Calculated properties

MgScZr₂ [P4mm, no. 99] / PET-MAD-S 1.6 (machine-learned potential) / bulk modulus 57 GPa
CaZnGa₃ [I4mm, no. 107] / DFT (PBEsol) / bulk modulus 63 GPa
γ-Ni₂SiO₄, W on the Ni site, x_W = 12.5% / r2SCAN meta-GGA (remark: doubtful: differences from other cells or methods may come from unequal k-meshes, smearings or other settings) / largest spin moment on one atom 1.668 μB
Ra₂TeF₂ [I4/mmm, no. 139], As on the Te site, substituted fraction x = 1/5 / HSE06 hybrid DFT / net spin moment of the cell 1 μB / largest spin moment on one atom 0.709 μB
Mg3Si2 [P43212], (100) surface, 10.4 Å film / HSE06 hybrid DFT / work function 3.55 eV
AsS [C2/m, no. 12] / rVV10 / volume 24.3 Å³/atom [experimental value: AsS (P21/c): volume = 24.99 Å³/atom (293 K, diffraction)]
Hf₂ZrSnS₈ [Pm, no. 6], two-dimensional crystal, 1 layer thick / rev-vdW-DF2 / ionization potential 6.63 eV
KGaSe₂ [C2/c, no. 15], (001) slab, thickness t = 21.4 Å / HISS / electron affinity 2.43 eV
Pb₃Sn₂S₂Te₃ [Cm, no. 8], (010) slab, thickness t = 6.5 Å / HISS+SOC / theoretical smallest direct gap 0.744 eV
GaNbO₄ [C2/m, no. 12] / SevenNet-0+D3(BJ) (machine-learned potential) / formation energy -2.30 eV/atom
La2SbO2 [I4/mmm], (101) surface, 3.8 Å film / DFT (PBEsol) (remark: doubtful: the cells may differ in a second way, such as a distortion that only some of them made, so their differences needn't come from the stated change) / surface energy 0.79 J/m2
Mg₃BN₃ [P4/mmm, no. 123] / PET-MAD-S 1.6 (machine-learned potential) / lowest optical phonon at the zone centre (negative if imaginary) 157.4 cm⁻¹
Sc₅ZrRh₆ [C2/m, no. 12], Ag on the Rh site (next to 6 Sc and 2 Zr), substituted fraction x = 1/18 / SevenNet-l3i5 (machine-learned potential) / substitution energy 1.61 eV
YSc₂Zn [P4/mmm, no. 123], neutral B in an interstitial position, vs. pure elements, 32 atoms/cell / DFT-LDA (remark: doubtful: it includes the strain energy of another functional's geometry) / formation energy -0.19 eV
CoPd₂ [C2/m, no. 12], (001) slab, thickness t = 5.9 Å / HSE03 (remark: doubtful: the cells may be in different spin or electronic states, so their differences needn't come from the stated change) / magnetic moment 0.94 μB/atom
ScMnGe [P6̄2m, no. 189], (101̄0) slab, thickness t = 5.6 Å / DFT (PBEsol) / density of states within about 0.2 eV of the Fermi level 0.876 states/eV per atom / spin polarisation near the Fermi level -17.18 % / largest spin moment on one atom 3.004 μB
Pd₅AgSi [P4/mmm, no. 123] / AM05 / density of states within about 0.4 eV of the Fermi level 0.577 states/eV per atom
RbCu₂I₃ [Pnma, no. 62] / DFT (PBEsol) / formation energy -0.74 eV/atom
SrNiSi₂ [R3m, no. 160], neutral interstitial Si, vs. pure elements, 32 atoms/cell / r2SCAN meta-GGA / formation energy 1.67 eV
Mg₂Zn₂Sn₃HgTe₈ [C2, no. 5] / HSE06 hybrid DFT / theoretical band gap 0.80 eV
FeCoPt₂ [I4/mmm, no. 139] / DFT (PBEsol) / density of states within about 0.4 eV of the Fermi level 0.870 states/eV per atom / spin polarisation near the Fermi level -42.20 % / largest spin moment on one atom 3.017 μB
ordered Cd₀.₃₇₅Zn₀.₆₂₅Te [R3m, no. 160], neutral Te vacancy (site 1 of 8), vs. pure elements, 48 atoms/cell / r2SCAN+D4 (remark: doubtful: it includes the strain energy of another functional's geometry) / formation energy 3.45 eV
fluorite-type AuAl₂, Ti on the Au site, substituted fraction x = 1/8 / DFT (PBEsol) / substitution energy 2.96 eV
Sn₅Ge₈Si [Cm, no. 8] / AM05 / density of states within about 0.4 eV of the Fermi level 0.087 states/eV per atom
HfPd₉Zn₂ [P4/mmm, no. 123], Au on the Pd site (site 3 of 4), substituted fraction x = 1/18 / WC (remark: doubtful: it includes the strain energy of another functional's geometry) / substitution energy -0.06 eV
NbW₂CN₂ [Amm2, no. 38], O on the N site (next to 2 Nb and 4 W), x_O = 25% / r2SCAN meta-GGA / density of states within about 0.4 eV of the Fermi level 0.375 states/eV per atom
anti-CdCl2-type Y₂C / r2SCAN meta-GGA / mean Fermi velocity 2.291 10⁵ m/s
TaSe₂H [R3m, no. 160], two-dimensional crystal, 1 layer thick / HSE12s / theoretical band gap 3.21 eV
ordered Rb₀.₅K₀.₅Br₀.₅I₀.₅ [P4/mmm, no. 123] / DFT-LDA / theoretical widest gap near the Fermi level 3.754 eV / theoretical gap between filled and empty levels 3.754 eV
B19 TiPd, Co on the Pd site, x_Co = 25% / HSE06 hybrid DFT / density of states within about 0.4 eV of the Fermi level 0.663 states/eV per atom
Y₂PdGa [Fm3̄m, no. 225], La on the Y site, substituted fraction x = 1/16 / r2SCAN+SOC / density of states within about 0.4 eV of the Fermi level 0.582 states/eV per atom
Cs₂CuBrCl₆ [I4/mmm, no. 139], (100) slab, thickness t = 11.2 Å / r2SCAN meta-GGA / mean distance to the nearest neighbour 2.547 Å / distance between the film's outermost nuclei 10.63 Å / shortest distance between two atoms 2.181 Å